formula & symmetry & lab value & theory & remark & result \\
\hline
Ti3SiC2 & P63/mmc & a = 3.07, c = 17.67 Å & optB88-vdW & - & lattice constant a 3.078 Å; lattice constant c 17.684 Å \\
TbInO3 & P63cm & a = 6.309, c = 12.307 Å (273 K, diffraction) & rVV10 & - & lattice constant a 6.394 Å; lattice constant c 12.444 Å \\
SbO2 & Pna21 & a = 5.436, b = 4.81, c = 11.76 Å (diffraction, on the paper's own axes) & rVV10 & - & lattice constant a 5.574 Å; lattice constant b 4.916 Å; lattice constant c 11.977 Å \\
CaAl2Si2O7(OH)2·H2O & Cmcm & a = 5.852, b = 8.797, c = 13.126 Å (296 K, diffraction, on the paper's own axes) & r²SCAN & - & lattice constant a 5.823 Å; lattice constant b 8.824 Å; lattice constant c 13.136 Å \\
ErPt2 & Fd-3m & a = 7.575 Å (diffraction) & rev-vdW-DF2 & - & lattice constant a 7.609 Å \\
A15 Mo3Al & Pm-3n & a = 4.96 Å (cP8) & revTPSS & - & lattice constant a 4.931 Å \\
Bi2Ge3O9 & P63/m & a = 7.006, c = 9.786 Å (diffraction) & HSE06 & - & lattice constant a 7.053 Å; lattice constant c 10.016 Å \\
monoclinic ZrO2 & P21/c & a = 5.147, b = 5.204, c = 5.313 Å (X-ray powder diffraction, on the paper's own axes) & vdW-DF3-opt2 & - & lattice constant a 5.143 Å; lattice constant b 5.240 Å; lattice constant c 5.309 Å; cell angle β 99.32 degrees \\
mullite-type Bi2Ga4O9 & - & a = 7.93, b = 8.305, c = 5.898 Å (300 K, diffraction, on the paper's own axes) & r²SCAN0 & - & lattice constant a 7.935 Å; lattice constant b 8.241 Å; lattice constant c 5.861 Å \\
zinc-blende BSb & - & - & PBE0 & - & lattice constant a 5.224 Å \\
IrSn2 & Fm-3m & a = 6.338 Å (fluorite type) & GGA-PBE & - & lattice constant a 6.435 Å \\
Ba3Ta2Se9 & P21/c & a = 7.358, b = 12.374, c = 17.593 Å (monoclinic Ba3TM2Se9 type, 273 K, single-crystal XRD, on the paper's own axes) & GGA-PBEsol & - & lattice constant a 7.252 Å; lattice constant b 12.325 Å; lattice constant c 17.451 Å; cell angle β 97.35 degrees \\
Cu6Sn5 & C2/c & a = 11.022, b = 7.282, c = 9.827 Å (on the paper's own axes) & r²SCAN+D3 & - & lattice constant a 10.907 Å; lattice constant b 7.223 Å; lattice constant c 9.759 Å; cell angle β 98.59 degrees \\
UAs2 & P4/nmm & a = 3.95, c = 8.12 Å (Fe2As type, x-ray diffraction) & LDA & - & lattice constant a 3.887 Å; lattice constant c 7.846 Å \\
Bi2MnTe4 & R-3m & a = 4.331, c = 40.915 Å (powder X-ray diffraction refinement) & AM05 & - & lattice constant a 4.281 Å; lattice constant c 41.331 Å \\
CsCl-type LuPd & Pm-3m & a = 3.415 Å (diffraction) & revPBE+D3 & - & lattice constant a 3.385 Å \\
LaVI5O16 & P21/c & - & r²SCAN+rVV10 & - & lattice constant a 7.422 Å; lattice constant b 17.956 Å; lattice constant c 12.550 Å; cell angle β 124.21 degrees \\
Na2Ga2GeS6 & Fdd2 & a = 12.405, b = 22.73, c = 7.274 Å (single crystal, 293 K, single-crystal X-ray diffraction, on the paper's own axes) & HSEsol & - & lattice constant a 12.485 Å; lattice constant b 22.431 Å; lattice constant c 7.303 Å \\
Sr(N3)2 & Fddd & a = 6.12, b = 11.546, c = 11.826 Å (single crystal, single-crystal X-ray diffraction, on the paper's own axes) & r²SCAN+D4 & - & lattice constant a 6.120 Å; lattice constant b 11.584 Å; lattice constant c 11.802 Å \\
inverse spinel CuFe2O4 & Imma & - & r²SCAN+D3 & D3 may have made this false & lattice constant a 5.758 Å; lattice constant b 5.732 Å; lattice constant c 8.795 Å \\
TiOBr & Pmmn & a = 3.487, b = 3.787, c = 8.529 Å (diffraction, on the paper's own axes) & rVV10 & - & lattice constant a 3.401 Å; lattice constant b 4.050 Å; lattice constant c 7.979 Å \\
alpha-ThC2 & - & a = 6.691, b = 4.231, c = 6.744 Å (monoclinic C2/c, powder, on the paper's own axes) & HSEsol & - & lattice constant a 6.715 Å; lattice constant b 4.160 Å; lattice constant c 6.677 Å; cell angle β 102.88 degrees \\
cyanospinel K2Hg(CN)4 & - & a = 12.79 Å (H1_1 (spinel type), diffraction) & PBE0 & - & lattice constant a 12.926 Å \\
Y5Sn3 & P63/mcm & a = 8.902, c = 6.536 Å (hexagonal, hP16) & r²SCAN+D4 & - & lattice constant a 8.936 Å; lattice constant c 6.569 Å \\
CaI2 & P-3m1 & a = 4.48, c = 6.96 Å (diffraction) & vdW-DF2 & - & lattice constant a 4.601 Å; lattice constant c 7.140 Å \\
KAg2SbS3 & P-1 & - & BEEF-vdW & - & lattice constant a 6.921 Å; lattice constant b 9.727 Å; lattice constant c 11.110 Å; cell angle α 91.05 degrees; cell angle β 92.66 degrees; cell angle γ 90.31 degrees \\
Ba4Ga4SnSe12 & P-421c & a = 13.607, c = 6.51 Å (tetragonal) & vdW-DF3-opt2 & - & lattice constant a 13.690 Å; lattice constant c 6.460 Å \\
CaFe4Sb12 skutterudite & - & a = 9.156 Å (powder X-ray diffraction) & AM05 & - & lattice constant a 9.054 Å \\
Er3Al5O12 & Ia-3d & a = 11.993 Å (293 K, diffraction) & HSEsol & - & lattice constant a 11.846 Å \\
Zr5Ge3 & P63/mcm & a = 8.049, c = 5.613 Å (hexagonal Mn5Si3-type, powder, XRD Rietveld refinement) & GGA-PBE & - & lattice constant a 8.101 Å; lattice constant c 5.627 Å \\
bixbyite In2O3 & Ia-3 & a = 10.117 Å (bixbyite) & HSE06 & - & lattice constant a 10.138 Å \\
alpha-USi2 & - & a = 3.922, c = 14.154 Å & r²SCAN0 & - & lattice constant a 3.960 Å; lattice constant c 14.669 Å \\